Within r²SCANh, B20 RuGe in P213 is found to have a lattice constant a of 4.834 Å. As measured, RuGe (P213) has a = 4.85 Å (cubic).

Lu5Si3 in P63/mcm was studied in revPBE, where its lattice constant a equals 8.264 Å and its lattice constant c equals 6.202 Å. As measured, Lu5Si3 (P63/mcm) has a = 8.21 Å.

zabuyelite (Li2CO3) was studied in DFT (PBE), where its lattice constant a equals 8.364 Å, its lattice constant b equals 5.013 Å, its lattice constant c equals 6.344 Å and its cell angle β equals 114.06 degrees. When it is measured, a = 8.361, b = 4.977, c = 6.196 Å (298 K, neutron powder diffraction, on the paper's own axes).

Within DFT (PBEsol), CeRhAs in Pnma is found to have a lattice constant a of 7.326 Å, a lattice constant b of 4.337 Å and a lattice constant c of 7.260 Å. Experiment gives CeRhAs (Pnma) a = 7.535, b = 4.308, c = 7.365 Å (diffraction, on the paper's own axes).

Rb2Cu2TiS4 in P42/mcm was studied in r²SCAN0, where its lattice constant a equals 5.620 Å and its lattice constant c equals 13.236 Å. In experiments on it, a = 5.605, c = 13.154 Å (153 K, diffraction).

chalcopyrite MgSiP2 in I-42d was studied in DFT-LDA, where its lattice constant a equals 5.680 Å and its lattice constant c equals 10.051 Å. Experiment gives it a = 5.72, c = 10.12 Å (chalcopyrite, 298 K).

Na3AlF6 in P21/c was studied in r²SCAN-L, where its lattice constant a equals 5.358 Å, its lattice constant b equals 5.580 Å, its lattice constant c equals 9.357 Å and its cell angle β equals 124.59 degrees. Measurements on it find a = 5.392, b = 5.601, c = 7.756 Å (monoclinic alpha phase, powder, 5 K, P21/n setting, neutron diffraction, on the paper's own axes).

α-VIr was studied in vdW-DF2, where its lattice constant a equals 5.942 Å, its lattice constant b equals 6.919 Å and its lattice constant c equals 2.879 Å. When it is measured, a = 5.791, b = 6.756, c = 2.796 Å (diffraction, on the paper's own axes).

Within HSE06+D3, triclinic CuWO4 in P-1 is found to have a lattice constant a of 4.686 Å, a lattice constant b of 4.843 Å, a lattice constant c of 5.819 Å, a cell angle α of 88.15 degrees, a cell angle β of 82.70 degrees and a cell angle γ of 87.39 degrees. As measured, CuWO4 (P-1) has a = 4.709, b = 5.845, c = 4.884 Å (triclinic cuproscheelite, powder x-ray diffraction, on the paper's own axes).

cubic perovskite KCoF3 was studied in revTPSS, where its lattice constant a equals 4.077 Å. As measured, it has a = 4.069 Å (cubic perovskite, single crystal, 293 K, X-ray diffraction).

pyrochlore Nd2Zr2O7 was studied in r2SCAN meta-GGA, where its lattice constant a equals 10.706 Å. In the lab, it shows a = 10.661 Å (pyrochlore).

1T-HfTe2 in P-3m1 was studied in rVV10, where its lattice constant a equals 4.021 Å and its lattice constant c equals 6.763 Å. Experiment gives it a = 3.951, c = 6.658 Å.

post-perovskite CaIrO3 was studied in DFT (PBE), where its lattice constant a equals 3.204 Å, its lattice constant b equals 9.865 Å and its lattice constant c equals 7.338 Å. Measurements on it find a = 3.147, b = 9.866, c = 7.302 Å (diffraction, on the paper's own axes).

Pb2(VO)3(SeO3)5 in Pnma was studied in r²SCAN+rVV10, where its lattice constant a equals 16.704 Å, its lattice constant b equals 10.686 Å and its lattice constant c equals 8.991 Å. As measured, it has a = 17.013, b = 10.71, c = 9.059 Å (293 K, diffraction, on the paper's own axes).

Within r2SCAN meta-GGA, Nb3Se5Cl7 in P21/m is found to have a lattice constant a of 8.069 Å, a lattice constant b of 12.709 Å, a lattice constant c of 8.299 Å and a cell angle β of 108.28 degrees.

Within HSE06 hybrid DFT, T′-phase Nd2CuO4 is found to have a lattice constant a of 3.950 Å and a lattice constant c of 12.230 Å. Experiment gives Nd2CuO4 (I4/mmm) a = 3.945, c = 12.171 Å (Nd2CuO4 type, X-ray diffraction).